First-principles data

- Rb₂GeSe₂O₈ (R-3m): OFR2 theoretical direct gap E_g,dir 3.420 eV
- BaRu₂Ga₅ (Immm), (001) in-plane biaxial strain of -0.5%: r2SCAN meta-GGA d_max from Ga to its first coordination shell 3.216 Å
- fergusonite LuNbO4 (C2/c), +2% uniaxial strain along [010]: DFT (PBEsol) theoretical band gap 3.5 eV
- Mg₃Cd₃S₄Se₂ (P3m1), in the unit cell of Mg₃Zn₃S₄Se₂: DFT (PBEsol) avg. NN distance r_NN 2.407 Å, ⟨d⟩ from the Cd site to its 4 NNs 2.455 Å
- TiMoS₂Se₂ (P3m1), uniaxial strain ε = +1.5% along [11-20]: r²SCAN+D3(BJ) unit-cell parameter a 3.314 Å, cell parameter along the c axis 12.47 Å, density 5.074 g/cm^3, avg. NN distance r_NN 2.453 Å, min. S–1NN distance 2.401 Å, d_max from S to its first coordination shell 2.435 Å
- MgSc₂GeN₄ (I-42m), uniaxial strain ε = -1.5% along [100]: HSE06 hybrid DFT cell parameter along the c axis 9.265 Å, density 3.837 g/cm^3, avg. NN distance r_NN 1.965 Å, min. Ge–1NN distance 1.881 Å, d_max from Ge to its first coordination shell 1.881 Å, average lateral strain 0.614 %
- Mg₃CrO₆ (R3), in the unit cell of Mg₃MoO₆: HSE06 hybrid DFT theoretical direct gap E_g,dir 2.136 eV
- V2MoO8 (Cmm2), +0.75% uniaxial strain along [100]: DFT (PBEsol) effective mass of electrons 0.89 m₀
- ScNi₇O₁₂ (Im-3): DFT (PBEsol) (remark: doubtful) volume 9 Å³/atom
- Ca3SiO5 (I4/mcm): SevenNet-0 (machine-learned potential) Voigt–Reuss–Hill shear modulus 54.32 GPa, Hill Young's modulus E_H 136.8 GPa, C11 152.9 GPa, C12 49.20 GPa, C13 71.32 GPa, C33 168.8 GPa; vs experiment: Ca3SiO5 (phase not stated): Young's modulus = 135 GPa
- TiTa₄Re₅ (P4/mmm): DFT (PBEsol) bulk modulus K 288 GPa
- C₄H₆N₂Te₂Ge (Pmmn): r2SCAN meta-GGA effective mass of electrons 1.17 m₀
- Tl2MnSnTe4 (I-42m): DFT (PBEsol) Voigt–Reuss–Hill shear modulus 14.03 GPa, Hill Young's modulus E_H 35.88 GPa, largest local spin magnetic moment μ_spin 4.206 μB, isotropic Poisson ratio (VRH) 0.279, polycrystalline P-wave velocity 2.474 km s⁻¹, transverse wave speed c_T in a polycrystalline solid 1.371 km s⁻¹
- L12 PtCo₃, (110) in-plane biaxial strain of -1.6%: DFT (PBEsol) volume 11 Å³/atom
- La₃Se₄ (R-3m): r²SCAN+rVV10 volume 31 Å³/atom; vs experiment: La3Se4 (I-43d): volume = 26.45 Å³/atom (diffraction)
- Nb₂WMoSe₈ (Pmm2): rev-vdW-DF2 volume 21 Å³/atom
- PbGe₁₄Si (P3m1), pressurized to 3 GPa: MACE-MPA-0 (machine-learned potential) volume 23 Å³/atom
- Ca2CoO3 (C2/m): DFT-LDA (remark: not the ground state) net magnetization 0.0 μB per atom
- YBa₂Ag₃O₆ (P4/mmm), pressurized to 8 GPa: DFT (PBEsol) volume 15 Å³/atom
- Pt₂CoRu₅Al₈ (I4/mmm), (100) in-plane biaxial strain of -2%: vdW-DF2 D(E) averaged from about 0.4 eV below to about 0.4 eV above E_F 0.470 states/eV per atom
- MgZn₇O₈ (Cm), (100) in-plane biaxial strain of +1.6%: vdW-DF-C09 effective mass of electrons 0.18 m₀
- NiCN₂ (P6₃/mmc): DFT (PBEsol) enthalpy of formation 0.2 eV atom⁻¹
- orthorhombic Cu2GeSe3 (Imm2): HSE06 hybrid DFT (remark: doubtful: it includes the strain energy of another functional's geometry) enthalpy of formation -0.4 eV atom⁻¹; vs experiment: formation enthalpy = -174.5 kJ/mol (298 K, EMF)
- TaRu₂Al₂Ge (I4/mmm): PET-OMat-S (machine-learned potential) bulk modulus K 185 GPa
- Au₄In₃Sb (P2/c): MACE-MPA-0 (machine-learned potential) enthalpy of formation -0.2 eV atom⁻¹
- AgAlTe2 (Amm2): DFT (PBEsol) elastic-constant Debye temperature T_D 164.6 K
- Hf₃In₂ (R-3m), pressurized to 2 GPa: DFT (PBEsol) spectral reflectance at 589 nm 51.24 %, index of refraction at 589 nm 3.461, k (589 nm) 2.914, index of refraction at 193 nm 1.306, k (193 nm) 2.280
- InGeP (P6₃mc): OFR2 volume 21 Å³/atom
- CsH₃Cu₂S₂O₁₀ (C2/m): r2SCAN meta-GGA enthalpy of formation -1.3 eV atom⁻¹
- CaZrNb₂O₈ (I-4m2), sheared by +1.5% between the [110] and [001] axes: DFT (PBEsol) theoretical direct gap E_g,dir 3.191 eV
- TiRu₂Al₅ (Cm): DFT (PBEsol) D(E) averaged from about 0.2 eV below to about 0.2 eV above E_F 0.611 states/eV per atom
- ScCr₂AlO₆ (R3), uniaxial strain ε = +1.6% along [0001]: r2SCAN meta-GGA volume 10 Å³/atom